Simulation summary

monoclinic Ga2PAs in Cm
functional: revPBE+D3(BJ)
volume: 21.3 Å³ per atom

trigonal Zn4TeSSe2 in P3m1, 2/2 superlattice
functional: PET-MAD-S 1.6 (machine-learned potential)
volume: 23.3 Å³ per atom

SrLaPd4Ge4 in P4/mmm, 1 + 1 superlattice
functional: PET-OMat-S (machine-learned potential)
volume: 20.1 Å³ per atom

CsAuO in Cmcm
functional: SevenNet-0 (machine-learned potential)
volume: 31.6 Å³ per atom
experiment: CsAuO (I4/mmm): volume 26.54 Å³/atom (diffraction)

orthorhombic PtNiGe2 in Pmn2_1
functional: PET-OMat-S (machine-learned potential)
volume: 15.5 Å³ per atom

tetragonal RuIr in P4/mmm, 1/1 superlattice
functional: MACE-MPA-0 (machine-learned potential)
volume: 14.2 Å³ per atom

rhombohedral La2CF in R-3m
functional: LDA
volume: 18.3 Å³ per atom

La2Br3Cl3 in P-3, 2 + 2 superlattice
functional: r2SCAN
volume: 29.3 Å³ per atom